{"compound": "MnNiSe2", "space_group": "P-4m2, no. 115", "method": "r2SCAN+rVV10", "remark": "doubtful: it relaxed to a cell whose proportions differ from the given one's by over 8%", "DOS within ~0.2 eV of E_F [states/eV per atom]": 0.543, "Fermi velocity averaged over the Fermi surface [10⁵ m/s]": 3.160, "spin polarisation near the Fermi level [%]": 100, "G_Hill [GPa]": 10.22, "Young's modulus E in the Hill approximation [GPa]": 26.95, "single-crystal elastic constant C11 [GPa]": 38.14}
{"compound": "TaZr3C2N2", "space_group": "P-6m2, no. 187", "system": "using the TaNb3C2N2 cell parameters", "method": "LDA (VWN)", "DOS within ~0.2 eV of E_F [states/eV per atom]": 0.349}
{"compound": "Hf2Ge", "space_group": "I4/mcm, no. 140", "method": "r²SCAN", "DOS within ~0.2 eV of E_F [states/eV per atom]": 0.325, "intraband plasma frequency ω_p (isotropic average) [eV]": 3.796, "ω_p (basal plane) [eV]": 2.872, "free-carrier plasma energy in the c direction [eV]": 5.169, "(ρλ)_avg over directions [10⁻¹⁶ Ω m²]": 18.95, "(ρλ)_ab [10⁻¹⁶ Ω m²]": 30.10}
{"compound": "TiAgB", "space_group": "Cmcm, no. 63", "system": "(100) plane strained biaxially by -2.4%", "method": "r²SCAN", "DOS within ~0.2 eV of E_F [states/eV per atom]": 0.340, "average in-plane stress (tensile positive) [GPa]": -7.157}
{"compound": "Y2Pt3PdSi2", "space_group": "P3m1", "system": "on the lattice of Y2Pt3PdGa2", "method": "AM05", "DOS within ~0.2 eV of E_F [states/eV per atom]": 0.449}
{"compound": "VCrPt4", "space_group": "Pmmm, no. 47", "system": "+1.5% strain applied along the [010] axis", "method": "PBEsol", "DOS within ~0.2 eV of E_F [states/eV per atom]": 0.761, "spin polarisation near the Fermi level [%]": 10.83, "maximum site-projected spin moment [μB]": 0.858, "strain energy [meV/atom]": 2.310, "uniaxial stress σ (positive in tension) [GPa]": 3.638}
{"compound": "CaGa3Al", "space_group": "I4mm, no. 107", "system": "4 GPa", "method": "r2SCAN+D4", "DOS within ~0.2 eV of E_F [states/eV per atom]": 0.167}
{"compound": "Ti2MoPt", "space_group": "Fm-3m", "method": "TM", "DOS within ~0.2 eV of E_F [states/eV per atom]": 0.397, "Fermi velocity averaged over the Fermi surface [10⁵ m/s]": 3.306}
{"compound": "SbRh3", "space_group": "Pm-3m, no. 221", "method": "r²SCAN", "DOS within ~0.2 eV of E_F [states/eV per atom]": 0.459, "Fermi velocity averaged over the Fermi surface [10⁵ m/s]": 3.764}
{"compound": "TiCuRhGa", "space_group": "F-43m, no. 216", "method": "r²SCAN", "DOS within ~0.2 eV of E_F [states/eV per atom]": 0.750, "Fermi velocity averaged over the Fermi surface [10⁵ m/s]": 3.063, "intraband plasma frequency ω_p (isotropic average) [eV]": 3.862, "(ρλ)_avg over directions [10⁻¹⁶ Ω m²]": 10.88}
{"compound": "CSi4", "space_group": "R-3m", "method": "HSE06", "DOS within ~0.2 eV of E_F [states/eV per atom]": 0.069}
{"compound": "dihafnium nitride", "space_group": "R-3m, no. 166", "method": "optPBE-vdW", "DOS within ~0.2 eV of E_F [states/eV per atom]": 0.757, "Fermi velocity averaged over the Fermi surface [10⁵ m/s]": 3.679, "ΔE relative to P-3m1 [meV/atom]": 82.58}
{"compound": "Ir3Cu", "space_group": "Pmmm, no. 47", "method": "LDA", "DOS within ~0.2 eV of E_F [states/eV per atom]": 0.939, "Fermi velocity averaged over the Fermi surface [10⁵ m/s]": 3.917}
{"compound": "La3CuN3", "space_group": "P4/mmm", "method": "HSEsol", "DOS within ~0.2 eV of E_F [states/eV per atom]": 0.182}
{"compound": "Ag2Al", "space_group": "C2/m", "method": "PBEsol+D3", "DOS within ~0.2 eV of E_F [states/eV per atom]": 0.296}
{"compound": "MoO2I2", "space_group": "C2/c, no. 15", "method": "optB88-vdW", "DOS within ~0.2 eV of E_F [states/eV per atom]": 0.196}
{"compound": "Ga3Sb2", "space_group": "P-3m1, no. 164", "method": "LDA", "DOS within ~0.2 eV of E_F [states/eV per atom]": 0.364}
{"compound": "WRuCoNi", "space_group": "Pmmm, no. 47", "system": "(001) plane strained biaxially by +1%", "method": "PBEsol", "DOS within ~0.2 eV of E_F [states/eV per atom]": 0.716, "Fermi velocity averaged over the Fermi surface [10⁵ m/s]": 2.778, "spin polarisation near the Fermi level [%]": -29.42, "maximum site-projected spin moment [μB]": 0.555, "strain energy [meV/atom]": 3.912, "average in-plane stress (tensile positive) [GPa]": 4.816}
{"compound": "Ba2CuS3", "space_group": "Immm", "method": "optB88-vdW", "DOS within ~0.2 eV of E_F [states/eV per atom]": 0.125}
{"compound": "La3ZnGa2", "space_group": "P4/mmm", "method": "PBEsol", "DOS within ~0.2 eV of E_F [states/eV per atom]": 0.900, "G_Hill [GPa]": 24.65, "Young's modulus E in the Hill approximation [GPa]": 64.34, "single-crystal elastic constant C11 [GPa]": 74.08, "single-crystal elastic constant C12 [GPa]": 41.14, "single-crystal elastic constant C13 [GPa]": 47.54}
{"compound": "IrRh2", "space_group": "Immm, no. 71", "method": "MS2", "DOS within ~0.2 eV of E_F [states/eV per atom]": 1.057, "Fermi velocity averaged over the Fermi surface [10⁵ m/s]": 5.060}
{"compound": "MnCu4In", "space_group": "F-43m, no. 216", "system": "+1% strain applied along the [110] axis", "method": "LDA", "DOS within ~0.2 eV of E_F [states/eV per atom]": 0.314, "spin polarisation near the Fermi level [%]": 37.69, "maximum site-projected spin moment [μB]": 3.705, "experiment": "unstrained MnCu4In (P63mc): ordered moment 4.5 μB (for Mn, at 22 K, by neutron diffraction)"}
{"compound": "Mo2TiSi3", "space_group": "Amm2, no. 38", "method": "MS-PBEl", "DOS within ~0.2 eV of E_F [states/eV per atom]": 0.144}
{"compound": "InTlSe2", "space_group": "R3m", "method": "r²SCAN", "DOS within ~0.2 eV of E_F [states/eV per atom]": 0.098}